DFT results

Calculations on La3SnS6 (lanthanum tin sulfide) (Cm) with an optimally tuned hybrid with spin-orbit coupling yield a computed band gap of 1.4 eV.

Calculations on zinc-blende ZnS (F-43m) with an optimally tuned hybrid with spin-orbit coupling yield a computed band gap of 4.0 eV. As measured, it has a band gap of 3.6 eV (sphalerite, at Γ).

With r2SCAN+rVV10, we obtain for Ga3SiCN3 (P3m1) a computed band gap of 2.7 eV.

With HSE06, we obtain for BaLaGaO4 (barium lanthanum gallium oxide) (Cmc2_1) a computed band gap of 4.5 eV.

With r2SCAN+rVV10, we obtain for Sc2SbS (R-3m) a computed band gap of 0.0 eV.

Calculations on GeP2S6 (R3) (start: r²SCAN) with GW (G0W0 from r2SCAN) yield a computed band gap of 2.0 eV.

With TASK, we obtain for ZrAuIn intermetallic (P-62m) a computed band gap of 0.0 eV.

With DD-r2SCANH with spin-orbit coupling, we obtain for Sb(N3)Cl4 (P2_1/c) a computed band gap of 4.7 eV.

With HSE06, we obtain for Cd2ZnSe2S (Imm2) a computed band gap of 1.8 eV.

Calculations on LiYCu2P2 (P-3m1) with r2SCAN yield a computed band gap of 0.0 eV.

With HSE06, we obtain for gurimite (barium orthovanadate) a computed band gap of 5.4 eV. Experimentally, it has a band gap of 3.8 eV (powder, diffuse reflectance).

Calculations on NiAsO3 (P2_1/c) with r2SCAN+U yield a computed band gap of 3.1 eV.

With r2SCAN, we obtain for W7Mo (Im-3m) a computed band gap of 0.0 eV.

With HSE06+D3, we obtain for HfSe2 (P-3m1) a computed band gap of 0.8 eV. In the lab, it shows a band gap of 1.13 eV (n-type).

Calculations on As2Se3 (Pnma) with HSE06+D3 yield a computed band gap of 1.2 eV. Measurements on As2Se3 (amorphous) find an optical gap of 1.76 eV (298 K, Tauc gap).

Calculations on TbTiO3F (P2_1/c) with HSEsol (remark: 4f levels left out) yield a computed band gap of 5.0 eV.

With HSE06, we obtain for α-calcium pentafluoroaluminate a computed band gap of 9.7 eV.

Calculations on CaAl2O4 (P21/m) with HSE06 yield a computed band gap of 6.9 eV.

With HSE06, we obtain for CuAlGeS4 (I-4) a computed band gap of 3.1 eV.

With r2SCAN, we obtain for Ca3GeN3 (R-3) a computed band gap of 0.8 eV.

With HSE06, we obtain for SrCu2GeS4 (P3_221) a computed band gap of 2.4 eV. In experiments on SrCu2GeS4 (trigonal), the band gap is 2.8 eV.

Calculations on K6Mn3Br14 (P3) with HSE06 yield a computed band gap of 0.8 eV.

With r2SCAN, we obtain for hexagonal MnNiGe (P6_3/mmc) a computed band gap of 0.0 eV.

With evGW0, we obtain for TiW2O8 (titanium tungsten oxide) (C2/c) a computed band gap of 4.3 eV.